Calculated properties

* Sn2CuAuNi4 [No. 166]: LDA volume 13 Å³ per atom
* zinc-blende indium monophosphide [No. 216]: r2SCAN volume 26 Å³ per atom; vs expt.: volume = 25.03 Å³/atom (diffraction)
* LiInO2 (lithium indate) [No. 194], external pressure of 4 GPa: WC volume 13 Å³ per atom
* LuRu3C [Pm-3m], +1.2% biaxial strain in the (110) plane: PBEsol volume 14 Å³ per atom
* WP (tungsten monophosphide) [No. 187]: PET-MAD-S 1.6 (machine-learned potential) volume 15 Å³ per atom; vs expt.: WP (Pnma): volume = 14.39 Å³/atom (diffraction)
* Ru9Re [No. 187]: LDA volume 13 Å³ per atom
* Sn3SSeTe [No. 156]: LDA volume 27 Å³ per atom
* LiInSe2 (lithium selenoindate) [No. 140]: LDA volume 22 Å³ per atom
* Sn3Ti2O10 [No. 65]: rigid-ion Morse (force field) volume 11 Å³ per atom
* sphalerite (zinc monosulfide): PET-OMat-S (machine-learned potential) volume 20 Å³ per atom; vs expt.: volume = 19.84 Å³/atom (diffraction)
* NbSTe [No. 186]: optB88-vdW volume 24 Å³ per atom
* NbVO5 [Cm]: PBEsol volume 13 Å³ per atom